DFT results

Ge₂BiSb₃Te₈ (Cm) by rev-vdW-DF2 -> formation energy per atom -0.02 eV per atom
Cd₃Zn₂S₃Se₂ (Cm), sheared by +1.12% between the [001] and [010] axes by PBEsol -> electron effective mass 0.10 m0
ScTeI, sheet by WC+SOC -> hole effective mass mh* harmonically averaged over directions 0.312 m0
ordered NiP₀.₅As₀.₅ (P6̄m2), (0001) biaxial strain, ε∥ = +3%, ε⊥ = 0 by PBEsol -> density of states within about 0.2 eV of the Fermi energy 0.604 states/eV per atom, strain energy 25.88 meV per atom, average in-plane stress (tensile positive) 9.912 GPa
rock-salt sodium bromide (Fm3̄m) by PBE -> lattice parameter along the a axis 6.042 Å, crystallographic density Dx 3.099 g/cm^3, ⟨dNN⟩ 3.021 Å, shortest Br–neighbor distance in the first coordination shell 3.021 Å, first-shell Br bond distance (max.) 3.021 Å; vs measured: a = 5.96 Å (rock-salt (B1), 298 K), density 3.203 g/cm³ (cubic, 298 K)
PtNi2Si6 (P-3m1) by PBE -> volume per atom 14.6 Å³ per atom
molybdenum(IV) sulfide, sheet, in-plane uniaxial ε = +1.6%, ⊥ shortest lattice translation by PET-OMAD-S (machine-learned potential) -> lowest optical phonon frequency at Γ (imaginary shown as negative) 261.9 1/cm
PbSi5C3Ge3 (Pm) by PBE -> density of states within about 0.4 eV of the Fermi energy 0.171 states/eV per atom
CrGaS₂Br₂, sheet by RPBE -> CBM depth below vacuum 5.73 eV
MgZnSe2 (P-4m2), +0.5% biaxial strain in the (100) plane by LAK -> volume per atom 25.3 Å³ per atom
PtAu₇ (Fm3̄m) by EAM (force field) -> Hill-averaged shear modulus GH 28.35 GPa, E_VRH 80.49 GPa, single-crystal elastic constant C11 187.3 GPa, single-crystal elastic constant C12 156.9 GPa, single-crystal elastic constant C44 42.92 GPa, polycrystalline Poisson's ratio ν (Hill average) 0.420
NiAs-type chromium antimonide, ferromagnetic order by PW91 -> magnetic moment 1.38 μB per atom
GeSe, sheet, +6% biaxial strain in its plane by HSE06@PBE -> calculated direct gap Eg,dir 2.021 eV
La₄Ti₃O₁₂ (R3̄) by HSE06 -> calculated direct gap Eg,dir 4.474 eV; vs measured: band gap 3.95 eV (powder, diffuse reflectance onset)
TiCo₆Ge₆ (P6/mmm) by PBE -> magnetic moment 0.00 μB per atom
HfZr₂S₆ (P3̄m1) by rev-vdW-DF2 -> hole effective mass mh* harmonically averaged over directions 0.701 m0
ordered Sn₀.₅Ge₀.₅S₂ (P3̄m1), sheared by +3.38% between the [112̄0] and [0001] axes by vdW-DF-cx -> hole effective mass mh* harmonically averaged over directions 0.598 m0, strain energy 1.107 meV per atom, shear stress component 0.505 GPa
ordered Hg₀.₅Zn₀.₅Se (P3m1), P3m1 atomic arrangement with 38% mixed pairs by HSE06 -> calculated Eg 0.62 eV
In₂AlN₃ (Cmc2₁), at 10 GPa by SevenNet-0 (machine-learned potential) -> volume per atom 13.2 Å³ per atom
GaAlAsSb (R3m) by PBE -> lattice parameter along the a axis 4.246 Å, c-axis lattice parameter 20.76 Å, crystallographic density Dx 4.507 g/cm^3, ⟨dNN⟩ 2.544 Å, shortest Sb–neighbor distance in the first coordination shell 2.640 Å, first-shell Sb bond distance (max.) 2.687 Å
Y2Cl3 (C2/m) by AM05 (remark: doubtful) -> electron effective mass 1.47 m0
SnSTe (R3m) by PBE+D3(BJ) -> formation energy per atom -0.12 eV per atom
Al4HfZrC5 (R3m), -3% biaxial strain in the (0001) plane, other dimensions held by PBEsol -> density of states within about 0.4 eV of the Fermi energy 0.154 states/eV per atom, strain energy 36.84 meV per atom, average in-plane stress (tensile positive) -17.76 GPa
In₃Ga₂AlP₆ (C222) by PET-OMAD-S (machine-learned potential) -> Debye characteristic temperature from elastic data 333.8 K
ordered Nb₀.₅Ta₀.₅C (P4/mmm) by r2SCAN+rVV10 -> volume per atom 11.1 Å³ per atom
Zr2TiO6 (P-3m1) by rigid-ion Morse (force field) -> volume per atom 10.7 Å³ per atom
Li₄In₃GaSe₈ (R3m) by PBEsol (remark: doubtful: the gap is so narrow that the bands may be crossed or inverted) -> calculated direct gap Eg,dir 0.053 eV
RuCoNiSi₆ (Imm2) by PET-OMat-S (machine-learned potential) -> K0 163 GPa
CsRbCrO₃ (Cmce) by PBE+U -> lattice parameter along the a axis 5.977 Å, cell parameter along the b axis 12.63 Å, c-axis lattice parameter 13.66 Å
NaLaHf₂O₆ (P4/mmm), at 12 GPa by PBE0 -> calculated Eg 6.02 eV
Ga₃AlP₃Sb (Pmm2), same cell size and shape as Ga₃AlAs₃Sb by HSEsol -> calculated direct gap Eg,dir 1.103 eV
ordered Ta₀.₂₅Nb₀.₇₅O₂ (Pmmm), ε_biax = +2% in the (010) plane by PBE -> density of states within about 0.4 eV of the Fermi energy 0.507 states/eV per atom, strain energy 15.11 meV per atom, average in-plane stress (tensile positive) 9.681 GPa